compound & symmetry & case & functional & remark & result & observed \\
\hline
HfZr5N6 & C2/m & - & PW91 & - & density of states within about 0.4 eV of the Fermi level 0.302 states/eV per atom & - \\
Ag5NiSn2 & Pmmn & - & DFT-PBEsol & - & density of states within about 0.4 eV of the Fermi level 0.388 states/eV per atom & - \\
WMoS2Te2 & Pm & - & PBE+D3(BJ) & - & density of states within about 0.4 eV of the Fermi level 0.321 states/eV per atom & - \\
ZrWMo2Se2Te6 & Pm & pressure: 8 GPa & DFT-PBE & - & density of states within about 0.4 eV of the Fermi level 0.423 states/eV per atom & - \\
NbW3Se4Te4 & Pm & +3% [010]/[100] shear strain & PBE+D3(BJ) & doubtful & density of states within about 0.4 eV of the Fermi level 0.316 states/eV per atom & - \\
C14 HfOs2 & - & - & DFT-r2SCAN & - & density of states within about 0.4 eV of the Fermi level 0.825 states/eV per atom & - \\
ReCoP & Pnma & +3.38% shear strain between [010] and [100] & DFT (LDA) & - & density of states within about 0.4 eV of the Fermi level 0.807 states/eV per atom & - \\
Fe3CoNi8 & P2/m & - & DFT-r2SCAN & - & density of states within about 0.4 eV of the Fermi level 0.560 states/eV per atom; spin polarisation near the Fermi level -47.51 %; largest spin moment on one atom 3.197 μB & - \\
ZrMoSi4 & P2 & - & DFT-r2SCAN & - & density of states within about 0.4 eV of the Fermi level 0.265 states/eV per atom & - \\
TaNbC2 & C2/m & C2/m ordering & TPSS & - & density of states within about 0.4 eV of the Fermi level 0.337 states/eV per atom & - \\
HfVSe4 & Pc & - & DFT-PBEsol & - & density of states within about 0.4 eV of the Fermi level 0.441 states/eV per atom; spin polarisation near the Fermi level 70.04 %; largest spin moment on one atom 1.317 μB & - \\
FeNiSn2 & P6/mmm & pressure: 6 GPa & DFT-PBEsol & - & density of states within about 0.4 eV of the Fermi level 0.739 states/eV per atom; spin polarisation near the Fermi level -25.83 %; largest spin moment on one atom 1.619 μB & - \\
Hf4Zr2NbN7 & C2/m & under uniaxial strain of +3% in the [001] direction & DFT-PBE & - & density of states within about 0.4 eV of the Fermi level 0.337 states/eV per atom; energy relative to the unstrained cell 9.433 meV/atom; uniaxial stress, positive in tension 8.870 GPa & - \\
TiTaNb5N7 & I4mm & +2.4% [001]/[100] shear strain & DFT-PBE & - & density of states within about 0.4 eV of the Fermi level 0.453 states/eV per atom; energy relative to the unstrained cell 1.566 meV/atom; shear stress 2.014 GPa & - \\
NbTi3O8 & C2/m & under uniaxial strain of +1.2% in the [100] direction & DFT-PBE & doubtful & density of states within about 0.4 eV of the Fermi level 0.358 states/eV per atom; spin polarisation near the Fermi level 18.47 % & - \\
Ru3WO8 & R-3 & +2.4% biaxial strain in (0001), no Poisson relaxation & DFT-PBE & - & density of states within about 0.4 eV of the Fermi level 0.685 states/eV per atom & - \\
Ti5MoN6 & C2/m & - & DFT (LDA) & - & density of states within about 0.4 eV of the Fermi level 0.451 states/eV per atom & - \\
MnTi2O4 & Imm2 & - & DFT (LDA) & - & density of states within about 0.4 eV of the Fermi level 0.512 states/eV per atom; spin polarisation near the Fermi level 6.92 %; largest spin moment on one atom 3.620 μB & - \\
θ-Al2Cu & I4/mcm & - & WC & - & density of states within about 0.4 eV of the Fermi level 0.342 states/eV per atom & - \\
Ru11Mo & Pmm2 & +3% uniaxial strain along [100], other dimensions held & DFT-PBE & - & density of states within about 0.4 eV of the Fermi level 0.900 states/eV per atom; energy relative to the unstrained cell 18.77 meV/atom; uniaxial stress, positive in tension 14.11 GPa & - \\
Ti3CN2 & P-3m1 & - & DFT-PBEsol & - & density of states within about 0.4 eV of the Fermi level 0.343 states/eV per atom & - \\
Ba2In2MnO6 & I4/mmm & - & DFT-PBE & doubtful & density of states within about 0.4 eV of the Fermi level 0.151 states/eV per atom; spin polarisation near the Fermi level -19.31 % & - \\
TaV2C3 & P-6m2 & cell parameters taken from TaNb2C3 & DFT-PBEsol & - & density of states within about 0.4 eV of the Fermi level 0.655 states/eV per atom & - \\
W4S3Te5 & Pm & - & r2SCAN+D3(BJ) & - & density of states within about 0.4 eV of the Fermi level 0.229 states/eV per atom & - \\
AlPN2 & P3m1 & on the lattice of AlBN2 & PBE+D3(BJ) & doubtful & density of states within about 0.4 eV of the Fermi level 0.200 states/eV per atom & - \\
Zr6CN5 & C2/m & - & DFT-PBE & - & density of states within about 0.4 eV of the Fermi level 0.299 states/eV per atom & - \\
Mo5Si3 & P63/mcm & - & rSCAN & - & density of states within about 0.4 eV of the Fermi level 0.774 states/eV per atom & - \\
TaTi2IrO8 & Pmmm & - & DFT-PBEsol & - & density of states within about 0.4 eV of the Fermi level 0.325 states/eV per atom & - \\
In3Al3N5P & P3m1 & (0001) plane strained biaxially by +1.6% & DFT-r2SCAN & - & density of states within about 0.4 eV of the Fermi level 0.070 states/eV per atom; mean in-plane stress, positive in tension 3.649 GPa & - \\
CuInSiO4 & I212121 & - & LAK & - & density of states within about 0.4 eV of the Fermi level 0.455 states/eV per atom & - \\
WTiV2O8 & Cmmm & - & DFT (LDA) & doubtful & density of states within about 0.4 eV of the Fermi level 0.567 states/eV per atom; spin polarisation near the Fermi level 31.85 % & - \\
CrSb2 (chromium diantimonide) & Pnn2 & under uniaxial strain of -1.2% in the [010] direction & DFT-PBE & - & density of states within about 0.4 eV of the Fermi level 0.296 states/eV per atom; largest spin moment on one atom 3.098 μB & unstrained CrSb2 (orthorhombic marcasite, Pnnm): ordered moment 1.9 μB (for Cr, neutron diffraction) \\